Computed values

1. tetragonal InGaScAs$_{3}$ (I4mm, No. 107): MACE-MPA-0 (machine-learned potential) G$_{VRH}$ 30.96 GPa, E$_{VRH}$ 78.36 GPa, C$_{11}$ 117.1 GPa, C$_{12}$ 60.15 GPa, C$_{13}$ 19.69 GPa, C$_{33}$ 86.70 GPa
2. cubic KAgGeF$_{6}$ (F$\bar{4}$3m, No. 216): PET-MAD-S 1.6 (machine-learned potential) G$_{VRH}$ 13.26 GPa, E$_{VRH}$ 36.45 GPa, C$_{11}$ 83.26 GPa, C$_{12}$ 30.91 GPa, C$_{44}$ 8.10 GPa, ν (Hill average) 0.374
3. CaAlGaSe4 (I-4): PET-MAD-S 1.6 (machine-learned potential) G$_{VRH}$ 12.30 GPa, E$_{VRH}$ 32.17 GPa, C$_{11}$ 69.76 GPa, C$_{12}$ 21.29 GPa, C$_{13}$ 22.87 GPa, C$_{33}$ 22.85 GPa
4. cubic RbGeBr$_{3}$ (Pm$\bar{3}$m, No. 221), at a pressure of 2 GPa: PET-OMat-S (machine-learned potential) G$_{VRH}$ 13.99 GPa, E$_{VRH}$ 36.53 GPa, C$_{11}$ 67.83 GPa, C$_{12}$ 13.14 GPa, C$_{44}$ 8.61 GPa, ν (Hill average) 0.306
5. orthorhombic Ta$_{2}$MoS$_{8}$ (Cmmm, No. 65): PET-OMAD-S (machine-learned potential) G$_{VRH}$ 29.90 GPa, E$_{VRH}$ 81.09 GPa
6. rhombohedral ordered In$_{0.5}$Al$_{0.25}$Ga$_{0.25}$Sb$_{0.25}$As$_{0.75}$ (R3m, No. 160): MACE-MPA-0 (machine-learned potential) G$_{VRH}$ 22.16 GPa, E$_{VRH}$ 58.10 GPa, C$_{11}$ 85.68 GPa, C$_{12}$ 35.46 GPa, C$_{13}$ 30.75 GPa, C$_{33}$ 95.71 GPa
7. K2HfCl6 (Fm-3m): PET-OMat-S+D3(BJ) (machine-learned potential) G$_{VRH}$ 7.61 GPa, E$_{VRH}$ 19.67 GPa, C$_{11}$ 22.76 GPa, C$_{12}$ 12.27 GPa, C$_{44}$ 9.77 GPa, ν (Hill average) 0.292
8. 3C-SiC: GGA-PBEsol G$_{VRH}$ 187.8 GPa, E$_{VRH}$ 439.3 GPa, C$_{11}$ 390.4 GPa, C$_{12}$ 136.9 GPa, C$_{44}$ 244.5 GPa [expt.: shear modulus 192 GPa (zinc blende (3C, beta), quoted earlier experiment), Young's modulus 400 GPa (β, ceramic), C11 390 GPa (cubic), C12 136 GPa (3C), C44 256 GPa (β, single crystal, 298 K)]
9. tetragonal TiMoN$_{2}$ (P4/mmm, No. 123): PET-OMAD-S (machine-learned potential) G$_{VRH}$ 116.1 GPa, E$_{VRH}$ 308.4 GPa, C$_{11}$ 438.4 GPa, C$_{12}$ 309.6 GPa, C$_{13}$ 146.3 GPa, C$_{33}$ 611.3 GPa
10. rhombohedral V$_{2}$Mo$_{2}$O$_{11}$ (R$\bar{3}$m, No. 166): PBE+D3(BJ) G$_{VRH}$ 31.63 GPa, E$_{VRH}$ 80.11 GPa, C$_{11}$ 165.7 GPa, C$_{12}$ 73.61 GPa, C$_{13}$ 27.46 GPa
11. InB3P4 (P-43m), on the lattice of GaB3P4: AM05 (remark: doubtful) G$_{VRH}$ 79.26 GPa, E$_{VRH}$ 205.1 GPa, C$_{11}$ 253.6 GPa, C$_{12}$ 121.5 GPa, C$_{44}$ 89.50 GPa, ν (Hill average) 0.293
12. RuWO5 (Amm2): CHGNet 0.3.0 (machine-learned potential) G$_{VRH}$ 50.76 GPa, E$_{VRH}$ 138.5 GPa, ν (Hill average) 0.364, speed of sound (longitudinal, polycrystalline) 6.099 km s⁻¹, polycrystalline transverse sound velocity 2.816 km s⁻¹, Debye temperature from elastic constants 396.4 K
13. CaMgS2 (R-3m): MACE-MPA-0 (machine-learned potential) G$_{VRH}$ 42.08 GPa, E$_{VRH}$ 104.1 GPa, C$_{11}$ 118.5 GPa, C$_{12}$ 39.44 GPa, C$_{13}$ 37.85 GPa, C$_{33}$ 125.7 GPa
14. rhombohedral ordered In$_{0.8}$Al$_{0.2}$Sb (R3m, No. 160): SevenNet-l3i5 (machine-learned potential) G$_{VRH}$ 13.06 GPa, E$_{VRH}$ 35.18 GPa, C$_{11}$ 58.52 GPa, C$_{12}$ 30.27 GPa, C$_{13}$ 26.97 GPa, C$_{33}$ 59.82 GPa
15. Ga3SbAs2 (P3m1): GGA-PBEsol (remark: doubtful: the k-mesh, or the interpolation on it, may be too coarse) G$_{VRH}$ 31.87 GPa, E$_{VRH}$ 81.56 GPa, C$_{11}$ 104.5 GPa, C$_{12}$ 48.44 GPa, ν (Hill average) 0.280, Vickers hardness predicted by an empirical model 4.813 GPa
16. trigonal Hg$_{3}$Se$_{2}$Te (P3m1, No. 156): Stillinger-Weber (force field) G$_{VRH}$ 16.50 GPa, E$_{VRH}$ 44.37 GPa, C$_{11}$ 70.58 GPa, C$_{12}$ 36.43 GPa, C$_{13}$ 34.40 GPa, C$_{33}$ 75.53 GPa
17. tetragonal NaKHgTe$_{2}$ (P$\bar{4}$m2, No. 115): PET-OMAD-S (machine-learned potential) G$_{VRH}$ 5.82 GPa, E$_{VRH}$ 16.14 GPa, C$_{11}$ 32.41 GPa, C$_{12}$ 19.43 GPa, C$_{13}$ 19.61 GPa, C$_{33}$ 30.40 GPa
18. NaMoSO (R3m): PET-OMAD-S (machine-learned potential) G$_{VRH}$ 49.51 GPa, E$_{VRH}$ 127.0 GPa, C$_{11}$ 182.0 GPa, C$_{12}$ 61.58 GPa, C$_{13}$ 57.58 GPa, C$_{33}$ 161.8 GPa
19. cubic NiCu$_{2}$ (Fm$\bar{3}$m, No. 225): MACE-MPA-0 (machine-learned potential) G$_{VRH}$ 6.54 GPa, E$_{VRH}$ 19.19 GPa, C$_{11}$ 106.8 GPa, C$_{12}$ 93.51 GPa, C$_{44}$ 6.49 GPa, ν (Hill average) 0.467
20. wurtzite GaSb (P6$_{3}$mc, No. 186): BLYP (remark: doubtful) G$_{VRH}$ 24.71 GPa, E$_{VRH}$ 60.08 GPa, C$_{11}$ 70.03 GPa, C$_{12}$ 20.30 GPa, C$_{13}$ 13.42 GPa, C$_{33}$ 83.22 GPa [expt.: GaSb (sphalerite, F-43m): Young's modulus 76 GPa; GaSb (zincblende, F-43m): shear modulus 35.4 GPa (isotropic polycrystal average)]
21. cubic KNbCl$_{6}$ (F$\bar{4}$3m, No. 216): optB88-vdW G$_{VRH}$ 6.15 GPa, E$_{VRH}$ 16.27 GPa, energy relative to the P21 phase 6.77 meV atom⁻¹, ν (Hill average) 0.323, speed of sound (longitudinal, polycrystalline) 3.092 km s⁻¹, polycrystalline transverse sound velocity 1.581 km s⁻¹
22. Al2AsSb (P-4m2): PET-OMat-S (machine-learned potential) G$_{VRH}$ 32.76 GPa, E$_{VRH}$ 82.57 GPa, C$_{11}$ 107.6 GPa, C$_{12}$ 22.59 GPa, C$_{13}$ 42.12 GPa, C$_{33}$ 87.74 GPa
23. MgZn4O5 (R3m): MACE-MPA-0+D3(BJ) (machine-learned potential) G$_{VRH}$ 41.49 GPa, E$_{VRH}$ 113.0 GPa, C$_{11}$ 211.5 GPa, C$_{12}$ 107.1 GPa, C$_{13}$ 90.15 GPa, C$_{33}$ 222.7 GPa
24. monoclinic Ti$_{2}$PdNiSi$_{2}$ (P2$_{1}$/m, No. 11): GGA-PBE G$_{VRH}$ 94.19 GPa, E$_{VRH}$ 238.4 GPa
25. tetragonal Sr$_{3}$CuFe$_{2}$O$_{6}$ (P4/mmm, No. 123): PET-OMat-S (machine-learned potential) G$_{VRH}$ 59.49 GPa, E$_{VRH}$ 148.2 GPa, C$_{11}$ 200.2 GPa, C$_{12}$ 90.77 GPa, C$_{13}$ 42.15 GPa, C$_{33}$ 146.8 GPa
26. BaMgSeTe (R3m): SevenNet-l3i5+D3(BJ) (machine-learned potential) G$_{VRH}$ 18.14 GPa, E$_{VRH}$ 47.89 GPa, C$_{11}$ 66.82 GPa, C$_{12}$ 36.82 GPa, C$_{13}$ 31.06 GPa, C$_{33}$ 67.02 GPa
27. Co2AlNi (P-6m2): EAM (force field) (remark: doubtful: it relaxed to a cell whose proportions differ from the given one's by over 8%) G$_{VRH}$ 43.80 GPa, E$_{VRH}$ 117.2 GPa, C$_{11}$ 187.2 GPa, C$_{12}$ 103.0 GPa, C$_{13}$ 74.27 GPa, C$_{33}$ 205.3 GPa
28. rhombohedral Pb$_{2}$Pd$_{3}$Ga (R$\bar{3}$m, No. 166): PET-MAD-S 1.6 (machine-learned potential) G$_{VRH}$ 20.88 GPa, E$_{VRH}$ 58.58 GPa, C$_{11}$ 135.2 GPa, C$_{12}$ 74.99 GPa, C$_{13}$ 78.02 GPa, C$_{33}$ 181.2 GPa
29. AlSb: LDA G$_{VRH}$ 32.23 GPa, E$_{VRH}$ 81.25 GPa, C$_{11}$ 86.78 GPa, C$_{12}$ 41.38 GPa, C$_{44}$ 40.77 GPa [expt.: shear modulus 31.9 GPa, Young's modulus 79.4 GPa (zincblende, isotropic polycrystal average), C11 89.39 GPa (sphalerite, 300 K, ultrasonic wave propagation), C12 44.3 GPa (300 K), C44 41.6 GPa (300 K)]
30. tetragonal Sr$_{2}$TiPbO$_{6}$ (P4/mmm, No. 123): GGA-PBE G$_{VRH}$ 75.57 GPa, E$_{VRH}$ 190.7 GPa, C$_{11}$ 253.9 GPa, C$_{12}$ 76.27 GPa, C$_{13}$ 72.36 GPa
31. orthorhombic Pt$_{10}$PbSnSi$_{2}$ (Pmmm, No. 47): PET-OMAD-S (machine-learned potential) G$_{VRH}$ 58.94 GPa, E$_{VRH}$ 161.2 GPa
32. monoclinic AgInW$_{2}$O$_{8}$ (P2, No. 3): PET-OMAD-S+D3(BJ) (machine-learned potential) G$_{VRH}$ 43.98 GPa, E$_{VRH}$ 119.3 GPa, ν (Hill average) 0.356, speed of sound (longitudinal, polycrystalline) 4.901 km s⁻¹, polycrystalline transverse sound velocity 2.317 km s⁻¹, Debye temperature from elastic constants 337.8 K